Simulation summary

| Formula | Space group | Theory | Result | experimental value |
|---|---|---|---|---|
| VRh3Zn2 | P4/mmm | r2SCAN+SOC | anisotropy constant K -0.13 MJ/m³; magnetocrystalline anisotropy (MCA) -0.063 meV per magnetic atom | - |
| CoNi$_9$Al$_2$ | No. 2 | r2SCAN+SOC | cobalt orbital moment m$_{orb}$ for the [1 −0.43 −0.07] spin direction 0.073 μ_B; cobalt orbital moment m$_{orb}$ for the [0.49 1 −0.09] spin direction 0.074 μ_B | - |
| C$_9$H$_6$O$_3$OsTe | No. 14 | r2SCAN+rVV10 | main component V$_{zz}$ of the EFG tensor at Os -34.5 ×10²¹ V/m²; asymmetry parameter of the electric field gradient at Os 0.03; magnitude of the Os quadrupole coupling constant 718 MHz; highest Os NQR frequency 359 MHz | - |
| Ti$_2$Ag | No. 139 | B3LYP | E$_{form}$ -0.04 eV/atom | formation enthalpy -6.901 kJ/mol (powder, direct synthesis calorimetry) |